## elemental ruthenium (Ru), biaxial ε∥ = -2.4%, (10-10) plane
GFN1-xTB (tight binding) results
cell volume per atom: 14 A^3/atom
lab value: unstrained Ru (P63/mmc): volume 13.57 Å³/atom (diffraction)